Computed values

Crystal & Space group & Case & Theory & Remark & Result & expt. \\
\hline
cadmium chloride & R$\bar{3}$m & - & rev-vdW-DF2 & - & mass density 4.055 g/cm³; nearest-neighbor distance averaged over all atoms 2.657 Å; lattice constant a 3.858 Å; lattice constant c 17.47 Å; Cd-site bond length averaged over the 6 nearest neighbours 2.657 Å & density 4.047 g/cm³ (C19), a = 3.854 Å (CdCl2 type) \\
AgCuO & P4$_{3}$22 & - & DFT (r2SCAN) & - & mass density 6.739 g/cm³; nearest-neighbor distance averaged over all atoms 1.913 Å; lattice constant a 4.428 Å; lattice constant c 9.423 Å; Ag-site bond length averaged over the 2 nearest neighbours 2.112 Å & - \\
cubic BaPbO3 & Pm-3m & - & DFT-PBEsol & - & mass density 8.316 g/cm³; nearest-neighbor distance averaged over all atoms 2.317 Å; lattice constant a 4.280 Å; minimum nearest-neighbour distance for Pb 2.140 Å & density 8.3 g/cm³ (perovskite), a = 4.273 Å (cubic perovskite) \\
spinel Y2CdS4 & Fd-3m & -0.5% biaxial strain in the (001) plane & DFT (r2SCAN) & - & mass density 3.920 g/cm³; nearest-neighbor distance averaged over all atoms 2.613 Å; d$_{min}$(Cd–first shell) 2.565 Å; longest Cd–neighbour distance in the first coordination sphere 2.565 Å; relative change in the (001) interplanar spacing 0.614 % & unstrained Y2CdS4 (spinel, Fd-3m): density 3.94 g/cm³ (X-ray density) \\
WTeO$_{6}$ & P4/mmm & - & DFT-PBEsol & - & mass density 6.207 g/cm³; nearest-neighbor distance averaged over all atoms 1.895 Å; lattice constant a 5.359 Å; Te-site bond length averaged over the 5 nearest neighbours 1.896 Å & - \\
MnCd3 & P4/mmm & - & DFT-PBE & - & mass density 8.198 g/cm³; nearest-neighbor distance averaged over all atoms 2.998 Å; lattice constant a 4.438 Å; lattice constant c 4.033 Å; Cd-site bond length averaged over the 12 nearest neighbours 3.045 Å & - \\
Na4MoWO8 & F-43m & -1.2% uniaxial strain along [110] & DFT (r2SCAN) & - & mass density 4.473 g/cm³; nearest-neighbor distance averaged over all atoms 1.948 Å; d$_{min}$(Mo–first shell) 1.776 Å; longest Mo–neighbour distance in the first coordination sphere 1.777 Å; average transverse strain 0.338 % & - \\
NaCl-type tin selenide & - & - & DFT-PBEsol & - & mass density 6.259 g/cm³; nearest-neighbor distance averaged over all atoms 2.971 Å; lattice constant a 5.942 Å; Sn-site bond length averaged over the 6 nearest neighbours 2.971 Å & a = 6.02 Å (cF8); SnSe (orthorhombic distorted rock salt, Pnma): density 6.18 g/cm³ (300 K) \\
Ga$_{4}$Se$_{3}$S & P3m1 & - & PBE+D3(BJ) & doubtful & mass density 4.789 g/cm³ & - \\
CdGeO$_{2}$ & P4/nmm & - & r2SCAN+rVV10 & - & mass density 6.309 g/cm³; nearest-neighbor distance averaged over all atoms 2.166 Å; lattice constant a 3.905 Å; lattice constant c 7.493 Å; Ge-site bond length averaged over the 4 nearest neighbours 2.158 Å & - \\
NbP$_{2}$O$_{6}$ & Pbca & - & DFT-PBEsol & - & mass density 3.564 g/cm³; nearest-neighbor distance averaged over all atoms 1.705 Å; lattice constant a 4.959 Å; b-axis length 5.839 Å; lattice constant c 16.14 Å; P-site bond length averaged over the 7 nearest neighbours 2.339 Å & - \\
Hf$_{3}$PtSi$_{4}$ & Pm & - & DFT-PBEsol & - & mass density 10.66 g/cm³; nearest-neighbor distance averaged over all atoms 2.577 Å; lattice constant a 5.302 Å; b-axis length 3.688 Å; lattice constant c 6.774 Å; interaxial angle β in the conventional cell 97.41 degrees & - \\
SnZnO2 & R-3m & - & DFT-PBE & - & mass density 6.767 g/cm³; nearest-neighbor distance averaged over all atoms 2.298 Å; lattice constant a 3.293 Å; lattice constant c 16.94 Å; Sn-site bond length averaged over the 6 nearest neighbours 2.536 Å & - \\
B2 nickel monoaluminide & Pm$\bar{3}$m & - & DFT-PBE & - & mass density 5.865 g/cm³; nearest-neighbor distance averaged over all atoms 2.507 Å; lattice constant a 2.895 Å; Al-site bond length averaged over the 8 nearest neighbours 2.507 Å & density 5.86 g/cm³, a = 2.88 Å \\
GeSSe & P$\bar{3}$m1 & - & PBE+D3(BJ) & - & mass density 4.886 g/cm³; nearest-neighbor distance averaged over all atoms 2.495 Å; lattice constant a 3.500 Å; lattice constant c 11.77 Å; Ge-site bond length averaged over the 6 nearest neighbours 2.495 Å & GeSSe (α): density 4 g/cm³ \\
MgScLuGe2 & Cmmm & - & DFT-PBEsol & - & mass density 6.583 g/cm³; nearest-neighbor distance averaged over all atoms 2.670 Å; lattice constant a 9.813 Å; b-axis length 9.965 Å; lattice constant c 4.019 Å; Sc-site bond length averaged over the 15 nearest neighbours 3.226 Å & - \\
Sc$_{5}$Al$_{3}$N$_{8}$ & P2/m & Pm atomic arrangement with 54% mixed pairs & DFT-PBE & - & mass density 4.109 g/cm³; nearest-neighbor distance averaged over all atoms 2.134 Å; lattice constant a 5.395 Å; b-axis length 3.091 Å; lattice constant c 10.26 Å; interaxial angle β in the conventional cell 99.53 degrees & - \\
rock salt chromium nitride & Fm$\bar{3}$m & - & DFT-PBEsol & not the ground state & mass density 6.577 g/cm³; nearest-neighbor distance averaged over all atoms 2.027 Å; lattice constant a 4.055 Å; Cr-site bond length averaged over the 6 nearest neighbours 2.027 Å & density 6.12 g/cm³ (fcc), a = 4.14 Å (cubic B1 rocksalt, paramagnetic, 300 K) \\
CdI2-type titanium ditelluride & - & - & rVV10 & - & mass density 5.997 g/cm³; nearest-neighbor distance averaged over all atoms 2.801 Å; lattice constant a 3.825 Å; lattice constant c 6.621 Å; Ti-site bond length averaged over the 6 nearest neighbours 2.801 Å & density 6.28 g/cm³, a = 3.757 Å (CdI2 type) \\
TaVO$_{5}$ & I4mm & - & DFT-PBEsol & - & mass density 4.344 g/cm³; nearest-neighbor distance averaged over all atoms 1.801 Å; lattice constant a 5.099 Å; lattice constant c 9.171 Å; V-site bond length averaged over the 5 nearest neighbours 1.795 Å & - \\
Pt$_{2}$SiGe & Pmc2$_{1}$ & - & DFT-PBEsol & - & mass density 13.11 g/cm³; nearest-neighbor distance averaged over all atoms 2.435 Å; lattice constant a 3.665 Å; b-axis length 5.999 Å; lattice constant c 5.658 Å; Pt-site bond length averaged over the 10 nearest neighbours 2.702 Å & - \\
In$_{3}$AlP$_{4}$ & P3m1 & - & DFT-PBEsol & - & mass density 4.279 g/cm³; nearest-neighbor distance averaged over all atoms 2.471 Å; lattice constant a 4.071 Å; lattice constant c 13.39 Å; mean radius of the first coordination shell around the phosphorus site 2.496 Å & - \\
Ga$_{2}$NP & P3m1 & - & DFT-PBE & - & mass density 4.744 g/cm³; nearest-neighbor distance averaged over all atoms 2.090 Å; lattice constant a 3.555 Å; lattice constant c 5.899 Å; mean radius of the first coordination shell around the gallium site 2.089 Å & - \\
MgZnSc4O8 & F-43m & - & DFT (r2SCAN) & - & mass density 3.933 g/cm³; nearest-neighbor distance averaged over all atoms 2.051 Å; lattice constant a 8.756 Å; Sc-site bond length averaged over the 6 nearest neighbours 2.117 Å & - \\
divanadium carbide & Fd$\bar{3}$m & - & DFT-PBEsol & - & mass density 5.865 g/cm³; nearest-neighbor distance averaged over all atoms 1.997 Å; lattice constant a 8.020 Å; V-site bond length averaged over the 3 nearest neighbours 1.997 Å & V2C (hexagonal, P63/mmc): density 5.75 g/cm³ (theoretical (fully dense)) \\
fcc gold & - & (001) plane strained biaxially by +4.5% & DFT-PBE & - & mass density 18.10 g/cm³; nearest-neighbor distance averaged over all atoms 2.896 Å; d$_{min}$(Au–first shell) 2.896 Å; longest Au–neighbour distance in the first coordination sphere 3.071 Å; relative change in the (001) interplanar spacing -7.760 % & unstrained Au (fcc, Fm-3m): density 19.32 g/cm³ (273 K) \\
W$_{2}$Sn$_{2}$SSe$_{7}$ & Pm & - & PBE+D3(BJ) & - & mass density 6.599 g/cm³; nearest-neighbor distance averaged over all atoms 2.545 Å; lattice constant a 5.586 Å; b-axis length 3.504 Å; lattice constant c 15.34 Å; interaxial angle β in the conventional cell 94.22 degrees & - \\
Al$_{2}$GaP$_{3}$ & Imm2 & - & DFT-PBEsol & - & mass density 2.945 g/cm³; nearest-neighbor distance averaged over all atoms 2.362 Å; lattice constant a 3.861 Å; b-axis length 11.59 Å; lattice constant c 5.460 Å; Al-site bond length averaged over the 4 nearest neighbours 2.366 Å & - \\
carbon & R$\bar{3}$m & - & rVV10 & - & mass density 2.181 g/cm³; nearest-neighbor distance averaged over all atoms 1.426 Å; lattice constant a 2.470 Å; lattice constant c 20.77 Å; minimum nearest-neighbour distance for C 1.426 Å & C (graphite, P63/mmc): density 2.26 g/cm³ (298 K) \\
CuNbO$_{3}$ & R3c & - & DFT-PBE & - & mass density 5.963 g/cm³; lattice constant a 5.234 Å; lattice constant c 14.40 Å; minimum nearest-neighbour distance for Cu 2.006 Å & - \\
TaNbW$_{2}$ & C2/c & - & DFT-PBE & - & mass density 15.71 g/cm³; nearest-neighbor distance averaged over all atoms 2.791 Å; lattice constant a 6.477 Å; b-axis length 9.148 Å; lattice constant c 5.581 Å; interaxial angle β in the conventional cell 124.9 degrees & - \\
Sr$_{2}$HfZrO$_{6}$ & P4/mmm & - & DFT-PBEsol & - & mass density 6.447 g/cm³; nearest-neighbor distance averaged over all atoms 2.222 Å; lattice constant a 4.114 Å; lattice constant c 8.231 Å; Zr-site bond length averaged over the 6 nearest neighbours 2.062 Å & - \\